DFT results

Q: What does the learned potential PET-MAD, at its own relaxed structure and not DFT's give for RePdPt7Pb (I4/mmm)?
A: The volume in a learned potential, at its own relaxed structure is 15.92 Å³ per atom, the formation energy in a learned potential, at its own relaxed structures is -0.100 eV per atom and the energy above rivals in a learned potential, at its own relaxed structures is 32 meV per atom.

Q: What does the learned potential PET-MAD, at its own relaxed structure and not DFT's give for PaRhAsN (P4/nmm)?
A: The volume in a learned potential, at its own relaxed structure is 16.00 Å³ per atom, the formation energy in a learned potential, at its own relaxed structures is -1.481 eV per atom and the energy above rivals in a learned potential, at its own relaxed structures is 19 meV per atom.

Q: What does the learned potential PET-OMATPES, at its own relaxed structure and not DFT's give for Li$_{5}$La$_{2}$Ni$_{2}$N$_{4}$ (lithium lanthanum nickel nitride) (I4/mmm)?
A: The volume in a learned potential, at its own relaxed structure is 14.99 Å³ per atom, the formation energy in a learned potential, at its own relaxed structures is -0.755 eV per atom and the energy above rivals in a learned potential, at its own relaxed structures is 2 meV per atom.

Task: estimate the the learned potential PET-OMATPES, at its own relaxed structure and not DFT's result for Sr$_{2}$Ni$_{2}$GeP (Pnma).
Answer: volume in a learned potential, at its own relaxed structure 21.28 Å³ per atom, formation energy in a learned potential, at its own relaxed structures -0.579 eV per atom and energy above rivals in a learned potential, at its own relaxed structures 185 meV per atom

Q: What does the learned potential PET-OMATPES, at its own relaxed structure and not DFT's give for Mn$_{2}$O$_{6}$H$_{5}$ (P1)?
A: The volume in a learned potential, at its own relaxed structure is 7.31 Å³ per atom, the formation energy in a learned potential, at its own relaxed structures is -1.420 eV per atom and the energy above rivals in a learned potential, at its own relaxed structures is 47 meV per atom.

Task: estimate the the learned potential PET-OMATPES, at its own relaxed structure and not DFT's result for Rb$_{3}$Fe$_{4}$F$_{13}$ (rubidium iron fluoride) (I4/mmm).
Answer: volume in a learned potential, at its own relaxed structure 13.78 Å³ per atom, formation energy in a learned potential, at its own relaxed structures -2.668 eV per atom and energy above rivals in a learned potential, at its own relaxed structures 72 meV per atom

Task: estimate the the learned potential PET-OMATPES, at its own relaxed structure and not DFT's result for Mn$_{4}$Ge$_{2}$C (I4/mmm).
Answer: volume in a learned potential, at its own relaxed structure 14.36 Å³ per atom, formation energy in a learned potential, at its own relaxed structures -0.186 eV per atom and energy above rivals in a learned potential, at its own relaxed structures 63 meV per atom

Task: estimate the the learned potential PET-OMATPES, at its own relaxed structure and not DFT's result for LiBiFe$_{2}$O$_{6}$ (lithium bismuth iron oxide) (Fdd2).
Answer: volume in a learned potential, at its own relaxed structure 11.56 Å³ per atom, formation energy in a learned potential, at its own relaxed structures -1.445 eV per atom and energy above rivals in a learned potential, at its own relaxed structures 32 meV per atom

Q: What does the learned potential PET-MAD, at its own relaxed structure and not DFT's give for Ca$_{2}$Lu$_{3}$As$_{3}$ (calcium lutetium arsenide) (P6$_{3}$/mcm)?
A: The volume in a learned potential, at its own relaxed structure is 23.27 Å³ per atom, the formation energy in a learned potential, at its own relaxed structures is -1.159 eV per atom and the energy above rivals in a learned potential, at its own relaxed structures is 134 meV per atom.

Q: What does the learned potential PET-OMATPES, at its own relaxed structure and not DFT's give for ThCo3Pd2 (P6/mmm)?
A: The volume in a learned potential, at its own relaxed structure is 16.18 Å³ per atom, the formation energy in a learned potential, at its own relaxed structures is -0.298 eV per atom and the energy above rivals in a learned potential, at its own relaxed structures is 166 meV per atom.

Q: What does the learned potential PET-OMATPES, at its own relaxed structure and not DFT's give for Mn$_{2}$VO$_{3}$F$_{2}$ (C2/c)?
A: The volume in a learned potential, at its own relaxed structure is 11.39 Å³ per atom, the formation energy in a learned potential, at its own relaxed structures is -2.513 eV per atom and the energy above rivals in a learned potential, at its own relaxed structures is 81 meV per atom.

Task: estimate the the learned potential PET-OMATPES, at its own relaxed structure and not DFT's result for BaFeTaO$_{5}$ (barium iron tantalum oxide) (C2/m).
Answer: volume in a learned potential, at its own relaxed structure 12.65 Å³ per atom, formation energy in a learned potential, at its own relaxed structures -2.678 eV per atom and energy above rivals in a learned potential, at its own relaxed structures 80 meV per atom

When BiCrO3 (C2/c) is measured, the volume is 11.77 Å³/atom (50 K, diffraction).
Task: estimate the the learned potential PET-OMATPES, at its own relaxed structure and not DFT's result for BiCrO$_{3}$ (bismuth chromium oxide) (P1).
Answer: volume in a learned potential, at its own relaxed structure 15.22 Å³ per atom, formation energy in a learned potential, at its own relaxed structures -1.664 eV per atom and energy above rivals in a learned potential, at its own relaxed structures 226 meV per atom

Q: What does the learned potential PET-OMATPES, at its own relaxed structure and not DFT's give for Cu2Co2O5 (C2/m)?
A: The volume in a learned potential, at its own relaxed structure is 11.92 Å³ per atom, the formation energy in a learned potential, at its own relaxed structures is -0.954 eV per atom and the energy above rivals in a learned potential, at its own relaxed structures is 112 meV per atom.

Q: What does the learned potential PET-MAD, at its own relaxed structure and not DFT's give for La$_{6}$Sb$_{2}$O$_{7}$F$_{4}$ (R3m)?
A: The volume in a learned potential, at its own relaxed structure is 18.44 Å³ per atom, the formation energy in a learned potential, at its own relaxed structures is -3.560 eV per atom and the energy above rivals in a learned potential, at its own relaxed structures is 52 meV per atom.

Task: estimate the the learned potential PET-OMATPES, at its own relaxed structure and not DFT's result for Ba3Sr2Fe3O12 (C2/m).
Answer: volume in a learned potential, at its own relaxed structure 15.08 Å³ per atom, formation energy in a learned potential, at its own relaxed structures -2.210 eV per atom and energy above rivals in a learned potential, at its own relaxed structures 121 meV per atom

Q: What does the learned potential PET-OMATPES, at its own relaxed structure and not DFT's give for Cs2TlFeO4 (C2221)?
A: The volume in a learned potential, at its own relaxed structure is 20.61 Å³ per atom, the formation energy in a learned potential, at its own relaxed structures is -1.372 eV per atom and the energy above rivals in a learned potential, at its own relaxed structures is 15 meV per atom.

Q: What does the learned potential PET-OMat, at its own relaxed structure and not DFT's give for intermetallic Dy$_{2}$RhZn (Fm$\bar{3}$m)?
A: The volume in a learned potential, at its own relaxed structure is 21.20 Å³ per atom, the formation energy in a learned potential, at its own relaxed structures is -0.600 eV per atom and the energy above rivals in a learned potential, at its own relaxed structures is 25 meV per atom.

Task: estimate the the learned potential PET-OMATPES, at its own relaxed structure and not DFT's result for intermetallic ThMnRh$_{4}$ (P$\bar{6}$m2).
Answer: volume in a learned potential, at its own relaxed structure 17.23 Å³ per atom, formation energy in a learned potential, at its own relaxed structures -0.540 eV per atom and energy above rivals in a learned potential, at its own relaxed structures 111 meV per atom

Q: What does the learned potential PET-OMATPES, at its own relaxed structure and not DFT's give for Rb$_{3}$NiSbO$_{5}$ (C2/c)?
A: The volume in a learned potential, at its own relaxed structure is 19.02 Å³ per atom, the formation energy in a learned potential, at its own relaxed structures is -1.500 eV per atom and the energy above rivals in a learned potential, at its own relaxed structures is 109 meV per atom.

Task: estimate the the learned potential PET-OMATPES, at its own relaxed structure and not DFT's result for Na$_{5}$Fe$_{2}$Au$_{3}$O$_{10}$ (sodium iron gold oxide) (C2/m).
Answer: volume in a learned potential, at its own relaxed structure 12.93 Å³ per atom, formation energy in a learned potential, at its own relaxed structures -1.168 eV per atom and energy above rivals in a learned potential, at its own relaxed structures 60 meV per atom

Q: What does the learned potential PET-MAD, at its own relaxed structure and not DFT's give for Rb$_{2}$C$_{6}$I (P$\bar{3}$m1)?
A: The volume in a learned potential, at its own relaxed structure is 19.47 Å³ per atom, the formation energy in a learned potential, at its own relaxed structures is -0.417 eV per atom and the energy above rivals in a learned potential, at its own relaxed structures is 22 meV per atom.

Task: estimate the the learned potential PET-MAD, at its own relaxed structure and not DFT's result for intermetallic Ba$_{2}$Bi (Fm$\bar{3}$m).
Answer: volume in a learned potential, at its own relaxed structure 48.51 Å³ per atom, formation energy in a learned potential, at its own relaxed structures -0.926 eV per atom and energy above rivals in a learned potential, at its own relaxed structures 103 meV per atom

Task: estimate the the learned potential PET-OMATPES, at its own relaxed structure and not DFT's result for UNF$_{2}$ (Cmcm).
Answer: volume in a learned potential, at its own relaxed structure 13.14 Å³ per atom, formation energy in a learned potential, at its own relaxed structures -3.048 eV per atom and energy above rivals in a learned potential, at its own relaxed structures 17 meV per atom